Computed values

We ran DFT (PBEsol) on a (001)-cut slab of NbV$_6$Mo$_2$ (~9 Å thick, indexed on the ordered crystal's axes, outermost V replaced by Ta) and found that its electron work function is 3.71 eV. When Ta$_5$Mo (space group C2/m) is calculated with DFT (PBEsol) (remark: without LO-TO splitting), the top zone-centre optical mode is 208 cm-1. When a neutral oxygen vacancy (V$_{\mathrm{O}}$) (3-fold site) in H$_8$CdCuO$_4$Cl$_4$ (space group P-1) (pure-element reservoirs, 36-atom supercell) is calculated with vdW-DF-cx (remark: doubtful: it includes the strain energy of another functional's geometry), the formation enthalpy is 4.01 eV. When a neutral germanium vacancy (V$_{\mathrm{Ge}}$) (site 2 of 3) in Ge$_3$Sb$_2$Se$_3$Te$_3$ (space group P1) (calculated in a cell of 33 atoms) is calculated with DFT (PBEsol), the density of states within about 0.4 eV of the Fermi energy is 0.270 states/eV per atom. We ran HISS on Ti$_3$Si$_5$C$_8$ (space group P3m1) and found that its theoretical maximum bandgap in the neighbourhood of the Fermi energy is 1.732 eV and its theoretical energy gap between occupied and unoccupied states is 1.732 eV. When TiPtO$_4$ (space group I4$_1$md) is calculated with HSEsol, the average electron effective mass is 0.89 m_e. When the (101) facet of La$_2$PdGa$_{10}$ (space group I4/mmm) (12.9 Å slab) is calculated with HSE06 hybrid DFT, the density of states within about 0.2 eV of the Fermi energy is 0.262 states/eV per atom. When La$_2$OSe$_2$ (space group Cmc2$_1$) is calculated with HISS+SOC, the theoretical lowest direct band-gap energy E$_{dir}$ is 3.303 eV and the harmonic mean of the directional hole effective masses is 0.801 m_e. We ran DFT (PBEsol) on Hf$_2$AlB$_6$ (space group P6/mmm) and found that its formation energy per atom is -0.68 eV atom⁻¹. We ran MACE-MPA-0 (machine-learned potential) on a neutral In-on-Cu antisite (site 1 of 2) in Cu6InGa (space group P-6m2) (24-atom cell, from the pure elements) and found that its formation enthalpy is 0.83 eV. We ran r2SCAN+D3(BJ) on the neutral aluminum self-interstitial (Al$_{\mathrm{i}}$) in CaAl$_2$Se$_4$ (space group Cccm) (pure-element reservoirs, 28-atom supercell) (remark: doubtful: it includes the strain energy of another functional's geometry) and found that its formation enthalpy is 2.80 eV. We ran r2SCAN+SOC on a neutral niobium-on-iridium antisite (Nb$_{\mathrm{Ir}}$) in Ta$_2$NbIr (space group P4$_2$/mmc) (pure-element reservoirs, 32-atom supercell) (remark: doubtful: it includes the strain energy of another functional's geometry) and found that its formation enthalpy is 2.32 eV. When a substitutional arsenic impurity at the tellurium site (As$_{\mathrm{Te}}$) in chalcopyrite AgGaTe$_2$ (6.25% As substitution) is calculated with r2SCAN meta-GGA, the a-axis length is 6.328 Å, the cell parameter along the c axis is 12.07 Å, the mean distance between the dopant and its 4 nearest neighbours is 2.487 Å and the ΔV$_{atom}$/V$_{atom}$ is -1.635 %. When ordered Mg$_{0.75}$Hg$_{0.25}$S$_{0.25}$Se$_{0.75}$ (space group Pm) is calculated with DFT (PBEsol), the cell volume per atom is 25.9 Å^3/atom. We ran vdW-DF2 on the (100) facet of Nb$_3$Al$_8$ (space group C2/m) (9.2 Å slab) and found that its electron work function is 3.85 eV. In experiments on bulk SnSe2 (CdI2 type, P-3m1), the smallest direct gap is 1.97 eV (single crystal, 77 K, allowed direct transitions, optical absorption edge). When a two-dimensional structure of SnSe$_2$ (space group R-3m) (1-layer) is calculated with r2SCAN meta-GGA, the theoretical lowest direct band-gap energy E$_{dir}$ is 1.493 eV. When Fe$_4$TiSi$_3$ (space group P4/mmm) is calculated with B1WC, the theoretical maximum bandgap in the neighbourhood of the Fermi energy is 0.891 eV and the theoretical energy gap between occupied and unoccupied states is 0.891 eV. When a substitutional iron impurity at the copper site (Fe$_{\mathrm{Cu}}$) (site 2 of 2) in enargite-type Cu$_3$PSe$_4$ (1/12 substitution) is calculated with DFT-LDA, the theoretical energy gap between occupied and unoccupied states is 0.000 eV. When Cu2ZnSnS4 (I-4) is measured, the volume is 20.02 Å³/atom (293 K, diffraction). When Cu$_2$ZnSnS$_4$ (space group Pmc2$_1$) is calculated with DFT (PBEsol), the cell volume per atom is 19.5 Å^3/atom. We ran DFT (PBEsol) on CoPtSn8 (space group C222) and found that its density of states within about 0.4 eV of the Fermi energy is 0.435 states/eV per atom. We ran r2SCAN meta-GGA on the (110) facet of Ti$_2$CrAg (space group P4/mmm) (6.4 Å slab) and found that its density of states within about 0.2 eV of the Fermi energy is 1.203 states/eV per atom. When a neutral copper vacancy (V$_{\mathrm{Cu}}$) (site 1 of 4) in MgCu$_8$In$_3$ (space group P3m1) (calculated in a cell of 36 atoms) is calculated with HSE06 hybrid DFT, the density of states within about 0.4 eV of the Fermi energy is 0.230 states/eV per atom. We ran HSEsol+SOC on the (101) facet of Mg$_8$Bi (space group I4/mmm) (12.1 Å slab) and found that its theoretical band gap E$_g$ is 0.00 eV. We ran r2SCAN meta-GGA on a substitutional manganese impurity at the cadmium site (Mn$_{\mathrm{Cd}}$) in chalcopyrite CdGeAs$_2$ (1/8 substitution) (remark: doubtful) and found that its substitution energy E$_{sub}$ is -0.14 eV.